{"compound": "VTe5", "space_group": "Cmcm", "method": "BEEF-vdW", "volume per atom [A^3/atom]": 33.7}
{"compound": "TiWO5", "space_group": "Amm2", "system": "-3% biaxial strain in the (010) plane", "method": "PBEsol", "volume per atom [A^3/atom]": 12.4}
{"compound": "CaMgPF", "space_group": "P4/nmm", "method": "LDA", "volume per atom [A^3/atom]": 16.9}
{"compound": "monoclinic ZrTi₂VC₄", "space_group": "C2/m", "system": "biaxially strained by -2.4% in the (001) plane", "method": "LDA", "volume per atom [A^3/atom]": 9.8}
{"compound": "orthorhombic W₂MoGe₂Si₄", "space_group": "Fmm2", "method": "SCAN", "volume per atom [A^3/atom]": 13.8}
{"compound": "trigonal Hf₃Br₂Cl₄", "space_group": "P3m1", "system": "biaxially strained by -2.25% in the (0001) plane", "method": "HSE06+D3", "volume per atom [A^3/atom]": 21.6}
{"compound": "orthorhombic Hf₃Pt₅", "space_group": "Pbam", "method": "PBEsol", "volume per atom [A^3/atom]": 17.1}
{"compound": "4Hb-tantalum disulfide", "system": "biaxially strained by +0.5% in the (0001) plane", "method": "rev-vdW-DF2", "volume per atom [A^3/atom]": 19.1, "observed": "unstrained TaS2 (Fmm2): volume 35.06 Å³/atom (diffraction)"}